Simulation summary

Y5ScAl4 (P4/mmm), (110)-oriented surface, 10.1 Å thick layer by DFT-PBEsol → D(E) averaged from about 0.2 eV below to about 0.2 eV above E_F 0.961 states/eV per atom
TiMo4 (R-3m) by DFT-PBEsol → D(E) averaged from about 0.2 eV below to about 0.2 eV above E_F 0.544 states/eV per atom
Pd3Pt3CoAl2 (Cm) by SOGGA → net spin moment 0.25 μ_B/atom
ZrNi4In (F-43m), cobalt-for-nickel substitution (Co_{Ni}), 1 in every 16 substituted by DFT-PBEsol → substitutional energy 0.28 eV
Y7RuI12 (R-3), Zr substituting for Y (6-fold site), 1 in 14 by SevenNet-0 (machine-learned potential) → substitutional energy 1.82 eV
Co2PdAu5Ni6 (C2) by DFT-r2SCAN (remark: doubtful: it includes the strain energy of another functional's geometry) → E_mix (ref. CoPd3Ni3 and CoAu3Ni3, both Imm2) -5.187 meV atom⁻¹
V4W5 (I4/mmm), (100)-oriented surface, 9.2 Å thick layer by DFT-PBEsol → net spin moment 0.37 μ_B/atom
monoclinic Sr2CaWO6, sulfur-for-oxygen substitution (S_{O}) (site 1 of 3), 1 in every 24 substituted by DFT-r2SCAN (remark: doubtful: the cell isn't fully relaxed) → calculated largest energy gap near the Fermi level 2.907 eV, calculated ε(lowest unoccupied) − ε(highest occupied) 2.907 eV [measured: undoped Sr2CaWO6 (P21/c): optical gap 3.6 eV (at room temperature, from the onset of optical absorption)]
Pd2Au (I4/mmm), neutral gold antisite on the palladium site (Au_{Pd}), 27 atoms/cell by HSEsol → D(E) averaged from about 0.4 eV below to about 0.4 eV above E_F 0.691 states/eV per atom
Rh2Zn (I4/mmm) by N12 → D(E) averaged from about 0.4 eV below to about 0.4 eV above E_F 1.186 states/eV per atom
Pd4Ag (Immm), (001)-oriented surface, 13.8 Å thick layer by N12 → E_vac − E_F 4.70 eV
YScSb2 (P-3m1), (11-20) surface, 12.6 Å film by DFT-HSE06 (remark: doubtful: it includes the strain energy of another functional's geometry) → surface formation energy 1.02 J/m²
Ba2IrO4 (I4/mmm), Fe substituting for Ir, 1 in 5 by DFT-HSE06 (remark: doubtful: the cells may be in different spin or electronic states, so their differences needn't come from the stated change) → substitutional energy -4.15 eV
MgSnAt4, neutral vacant astatine site (Va_{At}) (next to 1 Mg and 2 Sn) in a sheet, 36-atom supercell, referenced to the pure elements by rMS-RPBEl (remark: doubtful: it includes the strain energy of another functional's geometry) → defect formation enthalpy ΔH_f 2.17 eV
ordered Sr0.75Ca0.25HfSb2 (R-3m) by SCAN+rVV10 (remark: doubtful: it includes the strain energy of another functional's geometry) → E_mix (ref. CaHfSb2 and SrHfSb2, both R-3m) 4.017 meV atom⁻¹
VO2 (Cmcm), (110) surface, 4.7 Å film by PBEsol+SOC (remark: doubtful: it includes the strain energy of another functional's geometry) → surface formation energy 0.54 J/m²
ordered Mg0.375Cd0.625S0.75Se0.25 (Cm) by DFT-PBEsol → calculated largest energy gap near the Fermi level 1.407 eV, calculated ε(lowest unoccupied) − ε(highest occupied) 1.407 eV
Ba3SiO (Pnma), nitrogen-for-oxygen substitution (N_{O}), 1 in every 8 substituted by DFT-PBEsol → substitutional energy 4.15 eV
Rb2In2Se3S (Pm) by MN15 (remark: doubtful: it includes the strain energy of another functional's geometry) → E_mix (ref. RbInS2 and RbInSe2, both R-3m) 7.739 meV atom⁻¹
PtPd2Ge4 (R-3m) by DFT-PBEsol → compression modulus 132 GPa
CdGa4Sb4S (R3m), (11-20)-oriented surface, 8.6 Å thick layer by DFT-PBEsol → calculated band gap 0.82 eV
TaCrGa (C2/m), Mn substituting for Cr, 1 in 12 by DFT-r2SCAN → cell parameter a 8.520 angstrom, b-axis length 5.028 angstrom, c-axis lattice parameter 4.874 angstrom, atomic volume change ΔΩ/Ω_0 -0.279 %
InGa3BP5 (R3m) by HISS → electron band mass 0.23 m₀
Ba3SrAu4 (Im-3m), neutral Sr-on-Ba antisite, 32-atom cell, from the pure elements by DFT-PBEsol → defect formation enthalpy ΔH_f -0.01 eV
PtSeTe (P3m1) by optPBE-vdW → D(E) averaged from about 0.4 eV below to about 0.4 eV above E_F 0.365 states/eV per atom
scandium(III) sulfide (Fddd), antimony-for-sulfur substitution (Sb_{S}) (site 2 of 2), 1 in every 24 substituted by PET-OMat-S+D3(BJ) (machine-learned potential) → substitutional energy 3.60 eV
Co2AlGe (Fm-3m) by DFT-PBEsol → D(E) averaged from about 0.4 eV below to about 0.4 eV above E_F 0.497 states/eV per atom, spin polarisation in the vicinity of the Fermi level 16.69 %, largest single-site spin moment (m_max) 0.629 μB
In4Al2N5As (Cm), neutral vacant nitrogen site (Va_{N}) (next to 4 In), 36-atom supercell, referenced to the pure elements by r2SCAN+rVV10 → defect formation enthalpy ΔH_f 1.86 eV
tantalum disilicide (P3112), manganese-for-tantalum substitution (Mn_{Ta}), 1 in every 9 substituted by DFT-PBEsol → substitutional energy 1.13 eV
Na2Li2PbSb2 (R-3m), (0001)-oriented surface, 8.4 Å thick layer by TASK → IP 2.15 eV
ReGaSi (P4/nmm), (110)-oriented surface, 4.5 Å thick layer by vdW-DF-C09 (remark: doubtful: it includes the strain energy of another functional's geometry) → surface formation energy 2.52 J/m²
SnGe5 (P63mc), Bi substituting for Ge (site 4 of 5), 1 in 40 by DFT-r2SCAN (remark: doubtful) → substitutional energy 0.88 eV